Q: What does PET-OMat-S (machine-learned potential) give for Ge3SSe2 (space group C2/c)?
A: The lowest optical phonon frequency at Γ (imaginary shown as negative) is -117.9 1/cm.

Task: estimate the rVV10 result for Zr2TiS5Se (space group Cm).
Answer: reciprocal of the direction-averaged inverse hole effective mass 0.631 mₑ

Task: estimate the GGA-PBEsol result for LiGeP (space group P3m1).
Answer: reciprocal of the direction-averaged inverse hole effective mass 0.502 mₑ, G_VRH 25.74 GPa, VRH-averaged elastic modulus E 64.14 GPa, elastic constant C11 122.5 GPa and elastic constant C12 27.54 GPa

Q: What does GGA-PBEsol give for In6AlAs6Sb (space group R3m) (with the lattice vectors of In6AlP6Sb)?
A: The computed electronic band gap is 0.00 eV.

Task: estimate the SevenNet-0 (machine-learned potential) result for La2Zn3Hg3Si2 (space group C2).
Answer: polycrystalline shear wave velocity 1.312 km s⁻¹ and θ_D from elastic constants 158.0 K

Q: What does HSEsol give for Y2GeS (space group R-3m)?
A: The cell volume per atom is 22.8 Å3/atom.

Q: What does optB88-vdW give for Sr2FeO2F2 (space group I4/mmm)?
A: The magnetic moment per atom is 0.46 Bohr magnetons per atom.

Task: estimate the HSE06+D3 result for HfSeH2 (space group R-3m) (-1% equibiaxial strain in (0001)).
Answer: lowest optical phonon frequency at Γ (imaginary shown as negative) 46.50 1/cm

Q: What does HSE06 hybrid DFT give for MnP-type platinum monosilicide (+1.5% equibiaxial strain in (100))?
A: The computed electronic band gap is 0.00 eV.
As measured, unstrained PtSi (B31, Pnma) has a band gap of 0 eV (a metal, no gap).

Q: What does r2SCAN meta-GGA give for Ti8Fe2ZnCd (space group I4/mmm) (+1.5% uniaxial strain along [001])?
A: The mean strain normal to the load axis is -0.480 %.

Q: What does r2SCAN meta-GGA give for CaGa2Se2Te2 (space group Cccm) (remark: doubtful: two programs disagree under PBEsol)?
A: The reciprocal of the direction-averaged inverse hole effective mass is 0.544 mₑ.

Task: estimate the r2SCAN+D3(BJ) result for TeO2 (space group Aea2).
Answer: cell volume per atom 14.3 Å3/atom
Experimentally, TeO2 (P41212) has a volume of 14.70 Å³/atom (diffraction).

Task: estimate the SOGGA result for SrAuGe3 (space group I4mm).
Answer: E_form -0.47 eV/atom

Task: estimate the HISS result for Nb3Mn2Pd (space group P4/mmm).
Answer: electronic DOS in a window of about ±0.4 eV centered on the Fermi energy 0.416 states/eV per atom

Task: estimate the r2SCAN meta-GGA result for ordered Ba0.5Sr0.5PtO3 (space group Amm2) (remark: doubtful).
Answer: conduction-band effective mass 1.60 mₑ

Q: What does GGA-PBEsol give for Hf2PbGeO8 (space group Cmmm)?
A: The conduction-band effective mass is 0.27 mₑ.

Q: What does HSE06 hybrid DFT give for Zr5Cd (space group Cmmm)?
A: The cell volume per atom is 22.7 Å3/atom.

Q: What does PET-MAD-S 1.6 (machine-learned potential) give for HfNb2VC4 (space group P4/mmm)?
A: The G_VRH is 172.5 GPa, the VRH-averaged elastic modulus E is 424.0 GPa, the elastic constant C11 is 580.7 GPa, the elastic constant C12 is 97.32 GPa, the elastic constant C13 is 98.27 GPa and the elastic constant C33 is 598.1 GPa.

Q: What does HSE06 hybrid DFT give for ordered CdS0.6Se0.4 (space group R3m) (remark: doubtful: it includes the strain energy of another functional's geometry)?
A: The E_form is -0.77 eV/atom.

Q: What does PBEsol+DMFT give for Zr2V3Ir (space group R-3m)?
A: The long-time d-shell moment in the paramagnet (maximum over sites) is 0.208 μ_B, the largest instantaneous d-electron local moment is 1.909 μ_B and the m*/m_band is 1.208.

Task: estimate the r2SCAN meta-GGA result for InAl2N3 (space group Imm2) (+3.6% equibiaxial strain in (001)).
Answer: cell volume per atom 12.2 Å3/atom

Task: estimate the HSE06 hybrid DFT result for Fe4HfSi3 (space group P4/mmm) (-3% biaxial strain in the (001) plane).
Answer: lowest optical phonon frequency at Γ (imaginary shown as negative) 177.2 1/cm

Task: estimate the DFT-LDA result for Ge3SeTe2 (space group P3m1) (+1.2% biaxial strain in the (0001) plane).
Answer: E_strained − E_unstrained 2.434 meV/atom and average of the two in-plane principal stresses (tension taken as positive) 1.309 GPa

Task: estimate the DFT-LDA result for Zr2CuAs4 (space group P-4m2) (-0.75% equibiaxial strain in (001)).
Answer: computed electronic band gap 0.00 eV

Task: estimate the rVV10 result for MgNbVO2F8 (space group Cm) (+2.4% uniaxial strain along [100]).
Answer: E_strained − E_unstrained 1.117 meV/atom and uniaxial tensile stress (negative in compression) 0.989 GPa

Q: What does GGA-PBEsol give for Zr2Fe2Al (space group C2/m)?
A: The cell volume per atom is 15.7 Å3/atom.

Task: estimate the PET-OMat-S (machine-learned potential) result for CaMgC3 (space group Pmn2_1).
Answer: compression modulus 67 GPa

Q: What does HSE06 hybrid DFT give for wolframite-type scandium orthoniobate (+2% equibiaxial strain in (001))?
A: The computed electronic band gap is 5.10 eV.
As measured, ScNbO4 (P2/c) has an optical gap of 4.8 eV (from a fit with excitons, not a Tauc plot, at room temperature, by diffuse reflectance, on a powder).

Task: estimate the DFT-LDA result for Ag2AuIn (space group P4/mmm).
Answer: lowest optical phonon frequency at Γ (imaginary shown as negative) 78.51 1/cm

Task: estimate the GGA-PBEsol result for La3BiO3 (space group C2/m) (remark: without LO-TO splitting).
Answer: maximum zone-center phonon frequency (no LO-TO splitting) 457 1/cm

Q: What does GGA-PBEsol give for ordered MgSn0.5Ge0.5N2 (space group Pmn2_1) (-0.5% [100] uniaxial strain)?
A: The static relative permittivity is 9.8.

Q: What does GGA-PBEsol give for Nb4Rh4Sn3Sb (space group P-43m) (remark: doubtful: two programs disagree under PBEsol)?
A: The electronic DOS in a window of about ±0.4 eV centered on the Fermi energy is 0.857 states/eV per atom.